When anglesite (PbSO4) is calculated with LAK, the calculated minimum direct energy gap is 4.88 eV. When RuO2 (space group Pa-3) is calculated with r2SCANh, the calculated minimum direct energy gap is 1.13 eV. When NaCl-type NdN (r2SCAN-optimized structure) is calculated with B3LYP (remark: 4f levels left out), the calculated minimum direct energy gap is 1.15 eV. When monoclinic ICl (space group P21/c, monoclinic) is calculated with HSE06+D3, the calculated minimum direct energy gap is 2.95 eV. We ran MS2 on rhombohedral Na2SrGeS4 (space group R3c, rhombohedral) and found that its calculated minimum direct energy gap is 3.30 eV. In the lab, it shows an optical gap of 3.8 eV (at an unstated temperature, from the absorption edge). We ran BEEF-vdW on rock salt KBr (space group Fm-3m, cubic) and found that its calculated minimum direct energy gap is 4.40 eV. As measured, KBr (Fm-3m) has a band gap of 7.4 eV. When La2S3 (space group Pnma) is calculated with RPBE, the calculated minimum direct energy gap is 1.19 eV. Experimentally, La2S3 (γ, Th3P4-defect structure, I-43d) has an optical gap of 2.9 eV. We ran HSE06, corrected for spin-orbit coupling on orthorhombic Ba3ThSe7 (space group Imm2, orthorhombic) and found that its calculated minimum direct energy gap is 1.85 eV. When triclinic NbI5 (space group P-1, triclinic) (r2SCAN+rVV10 optimized structure) is calculated with HSE06 with spin-orbit coupling, the calculated minimum direct energy gap is 1.11 eV. We ran HSEsol on monoclinic K2WO4 (space group C2/m, monoclinic) and found that its calculated minimum direct energy gap is 6.36 eV. We ran DD-r2SCANH with spin-orbit coupling on monoclinic RbBiGeS4 (space group P21/c, monoclinic) (r2SCAN+rVV10 optimized structure) and found that its calculated minimum direct energy gap is 2.76 eV. We ran r2SCAN0 on monoclinic Rb3Nb2AsSe11 (space group Cc, monoclinic) and found that its calculated minimum direct energy gap is 2.96 eV. We ran r2SCANh on rhombohedral NdAlO3 (remark: 4f levels left out) and found that its calculated minimum direct energy gap is 5.65 eV. When monoclinic Li2SO4·H2O (space group P21, monoclinic) (r2SCAN-optimized structure) is calculated with r2SCANh, the calculated minimum direct energy gap is 7.41 eV. We ran optB88-vdW on orthorhombic BaI2 (space group Pnma, orthorhombic) and found that its calculated minimum direct energy gap is 3.28 eV. When monoclinic BaGa4Se7 (space group Pc, monoclinic) (r2SCAN+rVV10 optimized structure) is calculated with LC-ωPBE, the calculated minimum direct energy gap is 7.18 eV. In the lab, BaGa4Se7 (Pc) shows a band gap of 2.73 eV. We ran HSEsol on orthorhombic Ba2In2Se5 (space group Pbca, orthorhombic) and found that its calculated minimum direct energy gap is 2.33 eV. When c-Zr3N4 (space group I-43d) is calculated with BEEF-vdW, the calculated minimum direct energy gap is 0.75 eV. Measurements on it find a band gap of 1.6 eV (cubic (c-Zr3N4)). When orthorhombic CsDyZnTe3 (space group Cmcm, orthorhombic) is calculated with rev-vdW-DF2 (remark: 4f levels left out), the calculated minimum direct energy gap is 1.28 eV. In the lab, CsDyZnTe3 (Cmcm) shows a band gap of 2.12 eV (orthorhombic, approximate). We ran B3LYP on monoclinic LiV3O8 (space group P21/m, monoclinic) and found that its calculated minimum direct energy gap is 3.63 eV. When Td-WTe2 is calculated with PBE+U, the calculated minimum direct energy gap is 0.84 eV. We ran LAK on dimorphite (As4S3) (space group Pnma) and found that its calculated minimum direct energy gap is 2.51 eV. When orthorhombic SrPbO3 (space group Pnma) is calculated with HSE06, the calculated minimum direct energy gap is 1.52 eV. Measurements on it find a band gap of 1.76 eV (optical). When double perovskite Cs2NaFeCl6 is calculated with PBE, the calculated minimum direct energy gap is 0.87 eV. As measured, it has an optical gap of 2.1 eV (roughly, at room temperature, by optical absorption and photoluminescence, on a single crystal).